1. Ca4Ir6O19 in I23: DFT-r2SCAN largest magnetic moment from the spin density integrated over an atomic sphere 0.64 Bohr magnetons
2. monoclinic CoSr2O3Cl in P2_1/m, No. 11: r²SCAN+U largest magnetic moment from the spin density integrated over an atomic sphere 2.78 Bohr magnetons; vs measured: CoSr2O3Cl (P4/nmm): ordered moment 2.82 μB (for Co, 3 K, neutron powder diffraction)
3. CeIr2Si in I41/amd: DFT-r2SCAN largest magnetic moment from the spin density integrated over an atomic sphere 0.72 Bohr magnetons
4. monoclinic MnB12H12 in C2/m, No. 12: r²SCAN+rVV10 largest magnetic moment from the spin density integrated over an atomic sphere 3.93 Bohr magnetons
5. KRu4O8 in I4/m: DFT-r2SCAN largest magnetic moment from the spin density integrated over an atomic sphere 0.80 Bohr magnetons, average spin splitting in the highest 1 eV of occupied states 0.044 eV, avg. spin splitting (CBM to CBM + 1 eV) 0.042 eV, maximum current spin polarization 36 %, energy difference E_non-AM − EAM between the most stable non-altermagnetic and altermagnetic orders 7.0 meV per magnetic atom
6. ScNiPt6 in P4/mmm: DFT-r2SCAN largest magnetic moment from the spin density integrated over an atomic sphere 1.22 Bohr magnetons
7. monoclinic Ba2Cm(BO3)2Cl in P2_1/m, No. 11: DFT-r2SCAN largest magnetic moment from the spin density integrated over an atomic sphere 6.39 Bohr magnetons
8. orthorhombic Ni5Cs6F16 in Cmce, No. 64: r²SCAN+U largest magnetic moment from the spin density integrated over an atomic sphere 1.73 Bohr magnetons, average spin splitting in the highest 1 eV of occupied states 0.001 eV, avg. spin splitting (CBM to CBM + 1 eV) 0.00 eV, energy difference E_non-AM − EAM between the most stable non-altermagnetic and altermagnetic orders 0.0 meV per magnetic atom
9. hexagonal TcOF4 in P6_3/m, No. 176: r²SCAN+rVV10 largest magnetic moment from the spin density integrated over an atomic sphere 0.43 Bohr magnetons
10. hexagonal AgGdGe in P-62m, No. 189: DFT-r2SCAN largest magnetic moment from the spin density integrated over an atomic sphere 7.10 Bohr magnetons
11. FrFe2S3 in Cmcm: r²SCAN+rVV10 largest magnetic moment from the spin density integrated over an atomic sphere 3.09 Bohr magnetons, energy difference E_non-AM − EAM between the most stable non-altermagnetic and altermagnetic orders -0.6 meV per magnetic atom
12. monoclinic MnBiRbTe3 in P2_1/m, No. 11: r²SCAN+rVV10 largest magnetic moment from the spin density integrated over an atomic sphere 4.29 Bohr magnetons